Computed values

Al₄Co₆NbTa (I4/mmm) / r²SCAN+rVV10 / cell volume per atom 12.0 Å³ per atom
Ti6WO12 (R-3) / DFT (PBEsol) / cell volume per atom 10.2 Å³ per atom
Ba₂CuO₆Te (I4/mmm) / DFT (r2SCAN) / cell volume per atom 13.6 Å³ per atom; vs experiment: Ba2CuO6Te (I4/m): volume = 13.50 Å³/atom (diffraction)
MgSe₃Te₂Zn₄ (Cm) / DFT (PBEsol) / cell volume per atom 25.3 Å³ per atom
Cs₂MgSTe₂Zn (Cm) / DFT (r2SCAN) / cell volume per atom 35.5 Å³ per atom
BeCdGeTe₄ (I4̄) / hybrid DFT (HSE06) / cell volume per atom 30.5 Å³ per atom
HgMgSe₄Zn₂ (P4̄m2), (001) plane strained biaxially by -3% / WC / cell volume per atom 24.4 Å³ per atom
AlN₆Sc₄Y (Pmmm) / hybrid DFT (HSE06) / cell volume per atom 11.4 Å³ per atom
CdS (P3121) / DFT (r2SCAN) / cell volume per atom 21.8 Å³ per atom; vs experiment: CdS (F-43m): volume = 24.81 Å³/atom (diffraction)
ilmenite-type calcium stannate, -3% [112̄0] uniaxial strain / DFT (PBEsol) / cell volume per atom 13.2 Å³ per atom; vs experiment: unstrained CaSnO3 (R-3): volume = 13.29 Å³/atom (diffraction)
As₂Bi₂CdHg (Pm) / DFT (PBEsol) / cell volume per atom 25.9 Å³ per atom
Hf₂N₄Zr₃ (P3̄m1) / r²SCAN+SOC / cell volume per atom 13.2 Å³ per atom